| crystal | symmetry | case | method | remark | result | experimental value |
|---|---|---|---|---|---|---|
| triclinic LiSi11BO24 | P1, triclinic | - | DFT (r2SCAN) | - | density 1.55 g/cm³; energy above competing phases 52 meV/atom; cohesive energy 6.36 eV/atom | - |
| Er3Ni2Bi3 | Imm2 | (010) surface | RPBE | - | energy of CH4's fragments side by side in RPBE 0.57 eV | - |
| orthorhombic YCaGe3 | Immm, orthorhombic | - | DFT (r2SCAN) | - | density 5.10 g/cm³; cohesive energy 4.24 eV/atom; states at Fermi level 0.342 per eV per atom | - |
| rhombohedral Cu2Lu2Li2P3 | R-3m, rhombohedral | - | DFT (r2SCAN) | - | volume 16.5 Å³ per atom | - |
| GaP, doped with 10^17.2 cm⁻³ Be, grown at 900 °C with anion share 0.2 | - | - | VASP (PBEsol with hybrid band edges) | - | log10 of the holes per cm³ 17.17; acceptor level 0.0392 eV; log10 of the compensating charge per cm³ 12.29; supersaturation -0.980 eV | - |
| orthorhombic BeSiN2 | Pna2_1, orthorhombic | - | hybrid DFT (HSE06) | - | calculated band gap 6.49 eV | - |
| neighborite (MgNaF3) | - | - | DFT (r2SCAN) | - | volume 11.1 Å³ per atom | volume = 11.23 Å³/atom (225 K, diffraction) |
| rock-salt ScN | Fm-3m, cubic | - | DFT (r2SCAN) | - | mean surface energy of the equilibrium shape 1.36 J/m²; share of the equilibrium shape on its main form of face 100 %; flatness of the equilibrium shape 1; elongation of the equilibrium shape 1; sphericity of the equilibrium shape 0.81; formation energy of a 5 nm particle -2.035 eV per atom | - |
| rhombohedral SrRaO2 | R-3m, rhombohedral | - | DFT (r2SCAN) | - | energy of formation -2.70 eV per atom | - |
| ⅔ CH3 + ⅓ I on Si(111) | - | - | Our DFT code (r2SCAN) | - | ionisation potential 4.68 eV; electron affinity 3.92 eV | - |
| tetragonal LuLiRb2Cl6 | I4/m, tetragonal | - | hybrid DFT (HSE06) | - | calculated band gap 6.81 eV | - |
| rhombohedral HoOF | - | - | DFT (r2SCAN) | - | volume 12.8 Å³ per atom | - |
| trigonal Pb2EuAs2 | P-3m1, trigonal | - | r2SCAN+rVV10 | the magnetic order is undecided | net moment 1.39 μB per atom | - |
| K2Cu5Te5 | Cmcm | - | r2SCAN+rVV10 | - | net moment 0.00 μB per atom | - |
| Na3CH2Cl3 | Cmme | - | DFT (r2SCAN) | - | electronic permittivity by r2SCAN 2.41 | - |
| Cd knocked out of AlP at +1% strain | - | - | Our DFT code (PBE, frozen lattice) | - | displacement threshold 8.65 eV; least electron energy that displaces 334 keV; energy of the Frenkel pair 6.92 eV; barrier against return 1.73 eV | - |
| L12 PbPt3(221) surface | - | - | DFT-PBE | - | surface energy 1.00 J/m² | - |
| NaReN2 | P63/mmc | - | DFT (r2SCAN) | - | volume 10.4 Å³ per atom | - |
| tetragonal BeCdTe2 | I-42d, tetragonal | H at an interstitial site (H(i)) | the study of a defect (r2SCAN, against HSE06's band edges) | - | defect's formation energy in mid-gap, under the growth that favours it 1.74 eV | - |
| triclinic TaS2I2 | P-1, triclinic | - | HSE06+D3 | - | volume 26.7 Å³ per atom | - |
| KIr2P2 | I4/mmm | - | r2SCAN+rVV10 | - | energy of formation -0.71 eV per atom | - |
| tetragonal Ga5NiMg | P4/mmm, tetragonal | - | DFT (r2SCAN) | - | net moment 0.00 μB per atom | - |
| rhombohedral Y4C2PI | R-3m, rhombohedral | - | a learned potential, on slabs that it relaxed and DFT didn't | - | mean surface energy of the equilibrium shape, from slabs that a learned potential relaxed and DFT didn't 0.82 J/m²; share of the equilibrium shape on its main form of face, from slabs that a learned potential relaxed and DFT didn't 48 %; flatness of the equilibrium shape, from slabs that a learned potential relaxed and DFT didn't 2.21; elongation of the equilibrium shape, from slabs that a learned potential relaxed and DFT didn't 1; sphericity of the equilibrium shape, from slabs that a learned potential relaxed and DFT didn't 0.78 | - |
| TbAcNi2Si4 | Amm2 | - | DFT (r2SCAN) | - | energy of formation -0.77 eV per atom | - |